First-principles data

formula; space group; expt.; method; result
rock-salt potassium fluoride; -; a = 5.35 Å (rock-salt, 298 K); HSE06; lattice constant a 5.368 Å
Ba3Ta2Se9; P21/c; a = 7.358, b = 12.374, c = 17.593 Å (monoclinic Ba3TM2Se9 type, 273 K, single-crystal XRD, on the paper's own axes); r2SCANh; "lattice constant a 7.421 Å; b lattice parameter 12.536 Å; cell length c 17.754 Å; lattice parameter β 97.24 degrees"
Ag3CuS2; I41/amd; a = 8.637, c = 11.769 Å (powder XRD); PBE0; "lattice constant a 8.908 Å; cell length c 11.605 Å"
312 MAX phase Ti3GeC2; -; a = 3.07, c = 17.76 Å; PBE; "lattice constant a 3.096 Å; cell length c 17.899 Å"
vanadium; Im-3m; a = 3.028 Å (polycrystal, wire, before zinc uptake, X-ray diffraction); RPBE; lattice constant a 3.020 Å
rock-salt HfC; Fm-3m; a = 4.64 Å (powder, X-ray diffraction); PBE0; lattice constant a 4.642 Å
geikielite (magnesium titanate); R-3; a = 5.07, c = 13.95 Å (geikielite); PBE0; "lattice constant a 5.043 Å; cell length c 13.870 Å"
thallium selenoiodide; P4/mnc; a = 9.18, c = 9.68 Å; SCAN; "lattice constant a 9.286 Å; cell length c 9.766 Å"
MgCu2-type TmPt2; -; a = 7.556 Å (diffraction); BEEF-vdW; lattice constant a 7.680 Å
cubic silicon diphosphide; -; a = 5.705 Å (pyrite); PBE; lattice constant a 5.745 Å
NaCrSi2O6 pyroxene; -; a = 9.572, b = 8.709, c = 5.268 Å (single crystal, single-crystal X-ray diffraction, on the paper's own axes); revPBE+D3; "lattice constant a 9.622 Å; b lattice parameter 8.710 Å; cell length c 5.270 Å; lattice parameter β 107.02 degrees"
ScCu2; I4/mmm; -; r2SCAN; "lattice constant a 3.272 Å; cell length c 8.335 Å"
BaGa2Ge2O8; P21/c; -; HSE06; "lattice constant a 8.797 Å; b lattice parameter 9.971 Å; cell length c 9.425 Å; lattice parameter β 90.41 degrees"
chalcopyrite zinc germanium arsenide; -; a = 5.672, c = 11.153 Å (chalcopyrite, 298 K); OFR2; "lattice constant a 5.639 Å; cell length c 11.145 Å"
tetradymite-type Sb2Te2Se; -; a = 4.178, c = 29.896 Å (rhombohedral tetradymite, 300 K, hexagonal setting, powder XRD); PBE+D3; "lattice constant a 4.186 Å; cell length c 29.442 Å"
Sr2CaWO6; P21/c; a = 5.77, b = 5.854 Å (powder X-ray diffraction, on the paper's own axes); PBE+U; "lattice constant a 5.800 Å; b lattice parameter 5.935 Å; cell length c 10.106 Å; lattice parameter β 125.17 degrees"